First-principles data

Compound  Symmetry  System  Functional  Result  observed
LiMg₂GaS₄  I-42m, no. 121  -  DFT-HSE06  calculated direct band gap 4.37 eV  -
Fe4Cu2Be9Si3  C2  -  DFT-r2SCAN  ΔH_f -0.10 eV per atom  -
UNF  P4/nmm, no. 129  -  DFT-r2SCAN  calculated direct band gap 0.61 eV  -
Ca2CoTeO6  P21/c  -  r²SCAN+U  max. atomic moment 2.62 μB; magnetization 0.00 T  ordered moment = 2.37 μB (for Co, at 2.2 K, by neutron diffraction, on a powder)
NbMoB  Cmcm, no. 63  (150) facet  DFT-r2SCAN  surface formation energy 3.16 J/m2  -
KNaCaSiO₄  I-4, no. 82  -  DFT-r2SCAN  calculated VBM–CBM gap 4.62 eV  -
LuFe₂O₄  R-3m, no. 166  -  r²SCAN+U  ΔH_f -2.39 eV per atom  -
Ba₂NBr  R-3m, no. 166  -  DFT-HSE06  net magnetization 0.00 Bohr magnetons per atom  -
KCuZrSe3  Cmcm  -  DFT-r2SCAN  ρ 4.90 g/cm³; atomisation energy per atom 4.33 eV per atom  -
Bi2CdSe4  C2/m  -  DFT-HSE06  calculated VBM–CBM gap 1.54 eV  -
Sr3Ga2N4  Pnna  -  DFT-HSE06  ΔH_f -0.63 eV per atom  -
Rb₂ZnMn₂S₄  P4₂/nnm, no. 134  -  DFT-r2SCAN  mean atomic volume 24.7 A^3/atom  -
Li₂ZnTiO₄  I-4, no. 82  -  DD-r²SCANH with spin-orbit coupling  minimum direct energy gap less the fundamental gap with the dielectric-dependent hybrid DD-r²SCANH 0.57 eV  -
ordered Cs₀.₅Na₀.₅Sn  C2/c, no. 15  -  DFT-r2SCAN  ρ 4.03 g/cm³; energy relative to competing phases 11 meV per atom; atomisation energy per atom 2.42 eV per atom  -
ferrous aluminate  I4₁/amd, no. 141  -  DFT-r2SCAN  ΔH_f -2.72 eV per atom  FeAl2O4 (Fd-3m): formation enthalpy = -470 kcal/mol (298 K)
Gd(OH)₃·H₂O  Pmn2₁, no. 31  -  r²SCAN+rVV10  ΔH_f -1.79 eV per atom  -